compound & space group & system & functional & remark & result & experiment \\
\hline
Al$_2$Ru$_2$Ce$_2$C & C2/m & - & PBEsol & - & atomic volume 18.2 Å³/atom & - \\
Cd2InSbO6 & R3 & +0.75% uniaxial strain along [0001] & r2SCAN & - & hole effective mass m$_h$* harmonically averaged over directions 2.318 m₀; strain-induced change in total energy 0.244 meV atom⁻¹; uniaxial stress σ (positive in tension) 1.057 GPa & - \\
Cd$_4$PbS$_3$Se$_2$ & C2/m & - & r2SCAN & - & cell parameter a 13.26 Å; lattice parameter b 3.985 Å; lattice parameter c 9.808 Å; ρ 6.695 g cm⁻³; ⟨d$_{NN}$⟩ 2.754 Å; cell angle beta (conventional cell) 119.3 deg & - \\
Sn$_2$In$_3$Ag$_3$Co$_4$ & R3m & - & PET-OMat-S (machine-learned potential) & not the ground state & bulk modulus K 83 GPa & - \\
VMgO$_3$ & Cmcm & - & OFR2 & - & magnetization M 0.20 μB/atom & - \\
YI3 & P63/m & on the lattice of NpI3 & PBEsol+U & without LO-TO splitting & highest phonon wavenumber at q = 0 (without LO–TO splitting) 131 cm⁻¹ & - \\
La$_2$NBi & P4/nmm & - & rev-vdW-DF2 & - & atomic volume 28.1 Å³/atom & - \\
AgNa$_2$F$_3$ & P-3m1 & - & PBEsol & - & formation energy -2.10 eV atom⁻¹ & - \\
monoclinic Cu$_2$SiS$_3$ & - & -1.5% biaxial strain in the (001) plane & HSE06 & - & calculated band gap 2.49 eV & unstrained Cu2SiS3 (Cc): band gap 2.56 eV (powder) \\
La3CuN3 & P4/mmm & - & HSE06 & - & formation energy -1.15 eV atom⁻¹ & - \\
VNbZr$_2$O$_8$F$_2$ & Cm & - & HSE06 & - & atomic volume 14.1 Å³/atom & - \\
GaInB$_2$As$_4$ & P1 & +1.5% biaxial strain in the (001) plane, other dimensions held & SevenNet-0+D3(BJ) (machine-learned potential) & - & strain-induced change in total energy 4.563 meV atom⁻¹; average in-plane normal stress (+ tensile, − compressive) 2.509 GPa & - \\
HgZnMg$_4$As$_4$ & P3m1 & -4.5% uniaxial strain along [0001] & PBEsol & - & median photon energy of the optical transitions 2.869 eV; strain-induced change in total energy 11.77 meV atom⁻¹; uniaxial stress σ (positive in tension) -3.922 GPa & - \\
MgHf2Ni9 & P4/mmm & +0.8% biaxial strain in the (001) plane & r2SCAN & - & DOS within ~0.4 eV of E$_F$ 0.585 states/eV per atom; near-E$_F$ spin polarization -38.45 %; largest on-site spin moment 0.511 μB; average in-plane normal stress (+ tensile, − compressive) 1.982 GPa & - \\
chromium ditelluride (CrTe$_2$) & Pnnm & +1% biaxial strain in the (001) plane & PBEsol & not the ground state & distance from Cr to its farthest first-shell neighbor 2.645 Å; ε$_{zz}$ (z normal to the (001) plane) -0.870 % & - \\
Cd$_3$S$_2$Te & Cm & - & PBE0-1/3 & - & calculated band gap 2.59 eV & - \\
C4Te6 & P21/c & - & HSE06+D3(BJ) & - & calculated minimum direct energy gap 0.943 eV; median photon energy of the optical transitions 2.917 eV & - \\
AgRu & P4/mmm & - & PBEsol & doubtful & magnetization M 0.09 μB/atom & - \\
C$_{13}$H$_{10}$N$_4$Te$_5$ & C2 & - & RS-DDH & - & calculated minimum direct energy gap 2.500 eV & - \\
potassium cyanide (KCN) & Cc & at 2 GPa & mTASK & - & onset energy of strong light absorption (abs. coeff. 10/μm) 8.275 eV; power reflection coefficient at 589 nm 3.274 %; refractive index at 589 nm 1.442; 589 nm extinction coefficient 0.000; refractive index at 193 nm 1.574; 193 nm extinction coefficient 0.000 & KCN (Fm-3m) at ambient pressure: refractive index 1.41 (single crystal, at 589 nm, 298 K) \\
Cu$_2$NiFe & I-4m2 & - & PBEsol & - & bulk modulus K 189 GPa & - \\
C$_4$H$_7$I$_2$NS$_2$ & Cc & at 5 GPa & HSE06+D3(BJ) & - & calculated minimum direct energy gap 3.312 eV & - \\
SnInTi$_4$ & P-6m2 & - & PBEsol & - & atomic volume 17.8 Å³/atom & - \\
Ag$_3$CuLaSi$_2$ & Amm2 & - & PET-OMat-S (machine-learned potential) & - & VRH shear modulus G 41.28 GPa; VRH-averaged elastic modulus E 107.6 GPa; ν (Hill average) 0.303; longitudinal sound velocity v$_l$ (polycrystalline) 4.420 km s⁻¹; polycrystalline shear wave velocity 2.350 km s⁻¹; Debye temperature derived from elastic moduli 295.7 K & - \\
MnFeCo3Ni3 & C2/m & - & PBEsol & - & cell parameter a 6.957 Å; lattice parameter b 6.947 Å; lattice parameter c 4.931 Å; ρ 9.102 g cm⁻³; ⟨d$_{NN}$⟩ 2.458 Å & - \\
Sn$_7$Ni$_2$La$_3$ & Cmmm & -2.4% uniaxial strain along [010] & PBEsol & - & DOS within ~0.4 eV of E$_F$ 0.425 states/eV per atom; uniaxial stress σ (positive in tension) -3.037 GPa & - \\
C$_4$H$_{12}$F$_4$O$_2$Se$_2$Sn$_2$ & P-1 & +2.4% uniaxial strain along [100], other dimensions held & HSE06+D3 & - & ⟨d$_{NN}$⟩ 1.408 Å; shortest O–neighbor distance in the first coordination shell 1.713 Å; distance from O to its farthest first-shell neighbor 1.713 Å & - \\
Au$_2$Mn & I4/mmm & - & WC & - & magnetization M 1.32 μB/atom & saturation moment per atom 1.16 μB (in a saturating field, field-induced ferromagnetic state, above 20 kOe) \\
Al$_2$Cu$_{12}$MgLi & Imm2 & -1.6% biaxial strain in the (010) plane & PBEsol & - & atomic volume 11.9 Å³/atom & - \\
Bi$_3$SbSeTe$_5$ & R3m & - & r2SCAN+D3(BJ) & - & atomic volume 33.3 Å³/atom & - \\
InTlNi$_4$Hf$_4$Sb$_2$ & I-4 & - & PET-OMat-S+D3(BJ) (machine-learned potential) & - & VRH shear modulus G 81.29 GPa; VRH-averaged elastic modulus E 203.1 GPa; C$_{11}$ 259.1 GPa; C$_{12}$ 72.92 GPa; C$_{13}$ 73.23 GPa; C$_{33}$ 258.8 GPa & - \\
LaScSe$_3$ & P2$_1$/m & - & PBEsol & - & polycrystalline shear wave velocity 2.135 km s⁻¹; Debye temperature derived from elastic moduli 239.2 K & - \\